DFT results

crystal  symmetry  system  theory  calculated E_g [eV]  observed
Sn2Ge3SeTe4  No. 160  (11-20) slab, 6.4 Å thick film  rev-vdW-DF2  0.63  -
Ba4Mg4Bi2SbAsH4  No. 6  -  HSE06  1.47  -
Nb2PdSi2  No. 127  -  PBEsol  0.00  -
BaPb3Cu4Te8  No. 107  -  HSE06  0.00  -
K2NaCrH6  No. 225  (110) slab, 8.5 Å thick film  PBEsol  1.57  -
ZrIn2Ga  No. 139  (100) slab, 6.1 Å thick film  HSE06  0.00  -
YCuPb  No. 186  (10-10) slab, 7.9 Å thick film  HSE06  0.00  -
ZrRh5In4  No. 123  -  PBEsol  0.00  -
RhAl8  No. 139  (100) slab, 8.4 Å thick film  HSEsol  0.00  -
Al  R-3m  (11-20) surface, 11.4 Å film  PBEsol  0.00  bulk Al (Fm-3m): band gap = 0 eV (a metal, no gap)
Ta3Ru4Al  No. 166  -  HSE06  0.00  -
Li4Sr4Bi3Sb  I4mm  -  HSE06  1.19  -
Sc3Ga5N8  No. 119  -  LDA (VWN)  2.09  -
BaSrSi  No. 62  -  LDA  0.00  -
CsRb2Na15As6  No. 157  -  HSE06  0.39  -
Mg6Si2N  No. 225  (111) slab, 14.6 Å thick film  r²SCAN+rVV10  0.00  -
YScInN3  No. 59  (010) slab, 4.7 Å thick film  LDA  1.43  -
Mg4Ag5Sn  No. 123  (110) slab, 4.8 Å thick film  r2SCAN  0.00  -
EuNiGe3  No. 107  (100) slab, 6.4 Å thick film  r2SCAN  0.00  bulk EuNiGe3 (I4mm): band gap = 0 eV (metallic, no gap)
Ti2ZrCo3  No. 123  -  HSE06  0.00  -
HfZr3S8  R-3m  sheet, 1 layer  rev-vdW-DF2  1.12  -
IrPdCuGa  No. 216  (110) slab, 4.2 Å thick film  HSE06  0.00  -
barium chromate  No. 88  -  PBEsol  2.58  BaCrO4 (Pnma): band gap = 2.63 eV (powder, UV-visible diffuse reflectance)
Sb4Se4TeS  No. 12  -  HSE06+D3(BJ)  0.32  -